r²SCAN gives SrSnMoO6 [P312] (using the CaSnMoO6 cell parameters) a computed electronic band gap of 2.37 eV.
rSCAN predicts that Na2Be3S4 [P-6m2] has a computed electronic band gap of 2.78 eV.
GGA-PBEsol predicts that Ga3B2N5 [I-4m2] has a computed electronic band gap of 2.93 eV.
In experiments on unstrained TiO2 (anatase, I41/amd), the band gap is 3.2 eV. GGA-PBE predicts that TiO2 [P21/c] (on the lattice of HfO2) has a computed electronic band gap of 2.41 eV.
LDA predicts that Cd2SeTe [R3m] has a computed electronic band gap of 0.18 eV.
GGA-PBEsol gives NiAuSn8 [C222] (+2% isotropic strain within the (001) plane) a computed electronic band gap of 0.00 eV.
Measurements on GaAl2N3 (alloy, P63mc) find a band gap of 4.87 eV (film, optical transmittance and reflectance). HSE06@PBE gives GaAl2N3 [Cm] (-1.5% isotropic strain within the (010) plane) a computed electronic band gap of 4.82 eV.
As measured, unstrained CsCl (Pm-3m) has a band gap of 8.3 eV. GGA-PBEsol predicts that α-cesium chloride (-0.75% isotropic strain within the (001) plane) has a computed electronic band gap of 5.17 eV.
GGA-PBEsol predicts that Sn2HfTiO6 [I4mm] (P = 4 GPa) has a computed electronic band gap of 1.40 eV.
PBE+D3(BJ) gives Hf2ZrNbS8 [P-3m1] (-1% isotropic strain within the (0001) plane) a computed electronic band gap of 0.00 eV.
When unstrained AlAs (F-43m) is measured, the band gap is 2.16 eV (298 K). GW (G0W0 from PBE) gives wurtzite aluminum arsenide [P63mc] (biaxially strained by +3% in the (0001) plane, cell otherwise fixed) a computed electronic band gap of 1.90 eV.
rVV10 predicts that YScTa2O8 [P2] ([010] axis strained uniaxially by -1%) has a computed electronic band gap of 4.21 eV.